Simulation summary

rSCAN predicts that a two-dimensional crystal of Sn2ZrTe4Se2 has a workfunction of 5.50 eV.

PBEsol predicts that B2 ScCu (space group Pm-3m) has a density of 5.478 g/cc, an average nearest-neighbor distance ⟨dNN⟩ of 2.775 Å, a cell parameter a of 3.204 Å and a mean distance between the copper site and the 8 closest atoms of 2.775 Å. When it is measured, a = 3.257 Å (experimental lattice constant quoted from earlier work).

PBE predicts that AlB2N3 (space group Cmc21) (at 4 GPa) has a conduction-band effective mass of 0.88 m_0.

PBE gives Pd4ZnPb (space group P-6m2) a mean atomic volume of 16.8 A^3/atom.

PBE gives In10GaSn (space group C2) (-1.2% biaxial strain in the (001) plane) a mean atomic volume of 26.8 A^3/atom.

r²SCANh predicts that KRbInLiCl6 (space group F-43m) has a theoretical direct gap Eg,dir of 4.383 eV.

GFN1-xTB (tight binding) gives PtCu6 (space group R-3m) ((0001) biaxial strain, ε = -3%) an E_strain of 10.33 meV atom⁻¹ and an average in-plane stress (σxx + σyy)/2 (tensile > 0) of -4.271 GPa.

r2SCAN predicts that AgCrS2 (space group R3m) (-2% [0001] uniaxial strain) has a largest local spin magnetic moment μ_spin of 3.047 μ_B, an E_strain of 3.267 meV atom⁻¹ and a σ_uniaxial (tensile > 0) of -2.814 GPa. Measurements on AgCrS2 (R3m) find an ordered moment of 2.66 μB (for Cr, at 1.5 K, by neutron diffraction, on a powder).

PBE predicts that C15 YFe2 (space group Fd-3m) (-4.5% biaxial strain in the (111) plane, other dimensions held) (remark: doubtful) has an E_strain of 54.08 meV atom⁻¹.

PBE predicts that Mg4GeSiO8 (space group P3m1) ((0001) biaxial strain, ε = +3%) has a mean atomic volume of 11.6 A^3/atom.

PBE+D3(BJ) predicts that LiOH (space group P4/nmm) (+1.5% [100] uniaxial strain) has an E_strain of 0.305 meV atom⁻¹ and a σ_uniaxial (tensile > 0) of 1.021 GPa.

PBEsol gives SnPbSi2Ge4 (space group Fmm2) (-3% biaxial strain in the (001) plane) a mean atomic volume of 24.5 A^3/atom.

LDA predicts that TaW2MoTe8 (space group Pmm2) has a D(E) averaged from about 0.4 eV below to about 0.4 eV above EF of 0.409 states/eV per atom.

PW91 predicts that NiAs-type MnTe (-4.5% strain along the [0001] axis, no transverse cell relaxation) has a net magnetization of 0.00 μB per atom.

PBE gives MgZn5O6 (space group Cm) ((001) biaxial strain, ε = -0.75%) a mh* (harmonic average over directions) of 0.590 m_0, an E_strain of 0.792 meV atom⁻¹ and an average in-plane stress (σxx + σyy)/2 (tensile > 0) of -1.261 GPa.

PBEsol predicts that a two-dimensional crystal of InS (uniaxially strained in-plane by -1.5%, normal to a shortest lattice vector) has a conduction-band effective mass of 0.24 m_0.

PBE gives TiSiO4 (space group P-3m1) (same cell size and shape as HfSiO4) a conduction-band effective mass of 1.38 m_0.

r2SCAN predicts that NaInTe2 (space group I4/mcm) (under 2 GPa pressure) has a cell parameter a of 8.138 Å, a lattice parameter c of 7.126 Å, a density of 5.532 g/cc, an average nearest-neighbor distance ⟨dNN⟩ of 2.970 Å, a d_min(Na–first shell) of 3.457 Å and a longest Na bond length in the first coordination shell of 3.563 Å. In experiments on NaInTe2 (I4/mcm) at ambient pressure, a = 8.33 Å.

PBE+D3(BJ) predicts that GeSi3O8 (space group C2) ((001) biaxial strain, ε = +0.8%) has a mh* (harmonic average over directions) of 2.362 m_0.

PBE0@PBE predicts that PbGe2SiTe5 (space group Cm) (remark: doubtful: the step to a band edge, which was taken from another method's bands, may not hold here) has a theoretical band gap Eg of 0.84 eV.

LDA predicts that Hg2PbSnS4 (space group Cmmm) has a formation energy of -0.36 eV/atom.

PBEsol gives AsIn3O6 (space group R3) a theoretical direct gap Eg,dir of 2.177 eV.

PBE0 predicts that PbHgSSe (space group P3m1) has a theoretical direct gap Eg,dir of 1.534 eV.

PBE predicts that zinc-blende AlP (space group F-43m) (+1.2% uniaxial strain along [110]) has a mean atomic volume of 21.0 A^3/atom.